Calculated properties

Crystal & Space group & Case & Method & Remark & Result & measured \\
\hline
RbNa2V3O9 & P-1 & - & PBE+U & - & largest spin moment on one atom 0.000 μB & - \\
CoLiO4Pb & Imma, no. 74 & - & r²SCAN & - & largest spin moment on one atom 0.000 μB & - \\
AsMn2Na2Sb & P4mm, no. 99 & biaxially strained by -2.25% in the (001) plane & RPBE & - & largest spin moment on one atom 3.357 μB & - \\
Hf2NbO8Ti & Cmmm, no. 65 & biaxially strained by +2.4% in the (001) plane & PBEsol & - & largest spin moment on one atom 0.417 μB; energy relative to the unstrained cell 14.36 meV/atom; mean in-plane stress, positive in tension 8.291 GPa & - \\
CsRb2Mn2F9 & P63/mmc & - & PBE+U & - & largest spin moment on one atom 3.960 μB & - \\
goethite (FeHO2) & - & - & PBE & not the ground state & largest spin moment on one atom 3.566 μB & ordered moment = 4 μB (α (goethite), for Fe) \\
Ni4Ag3Sn11 & Amm2 & - & PBE & - & largest spin moment on one atom 0.000 μB & - \\
bismuth manganite & R3, no. 146 & - & r²SCAN & not the ground state & largest spin moment on one atom 3.954 μB & BiMnO3 (monoclinic perovskite, C2): ordered moment = 3.2 μB (for Mn, 20 K, neutron powder diffraction) \\
Co3Li4MnO8 & R-3m, no. 166 & - & PBE & - & largest spin moment on one atom 1.976 μB; energy relative to the P2/m structure -19.22 meV/atom & - \\
Ba2O6RuTa & P4/mmm, no. 123 & - & HSE06 & - & largest spin moment on one atom 0.798 μB & - \\
dwornikite (H2NiO5S) & - & -1% uniaxial deformation along [001] & LDA & - & largest spin moment on one atom 1.597 μB & - \\
Ba3O6RhV & C2/c, no. 15 & - & r²SCAN & - & largest spin moment on one atom 1.790 μB & - \\
Co3Ir4O12Sr & Im-3, no. 204 & - & PBE+U & - & largest spin moment on one atom 2.520 μB & - \\
F6Mn4O6Zn3 & I-43m, no. 217 & - & r²SCAN & - & largest spin moment on one atom 3.950 μB & - \\
Br6Cu2Mn & - & two-dimensional crystal, +0.75% equibiaxial in-plane strain & PBE & - & largest spin moment on one atom 3.370 μB; energy relative to the unstrained cell 0.169 meV/atom; mean in-plane stress, positive in tension 0.137 N/m & - \\
B2Co5Mn2Sc & P4/mbm, no. 127 & - & PBE & - & largest spin moment on one atom 3.180 μB & - \\
BiLaO6V & P-31c, no. 163 & - & r²SCAN & - & largest spin moment on one atom 0.290 μB & - \\
BiCr2O6Y & R3, no. 146 & - & PBE & - & largest spin moment on one atom 2.712 μB & - \\
O4PV & Cmmm, no. 65 & - & r²SCAN & - & largest spin moment on one atom 1.305 μB & O4PV (Cmcm): ordered moment = 0.8 μB (for V, at 2 K, by neutron diffraction, on a powder) \\
HfNi2O6Ti & R3, no. 146 & biaxially strained by -0.8% in the (0001) plane & PBEsol & - & largest spin moment on one atom 1.516 μB & - \\
Ba2HfMnO6 & P4/mmm & on the lattice of Ba2TiMnO6 & PBEsol & - & largest spin moment on one atom 2.732 μB & - \\
titanite-type MnO5Si2 & - & FM & PBEsol+U & - & largest spin moment on one atom 4.639 μB & - \\
K2Na4Ni2O5 & P4_2/mnm, no. 136 & - & r²SCAN & - & largest spin moment on one atom 1.350 μB & - \\
Br3ClCr2I2 & - & two-dimensional crystal & PBE & - & largest spin moment on one atom 2.794 μB & - \\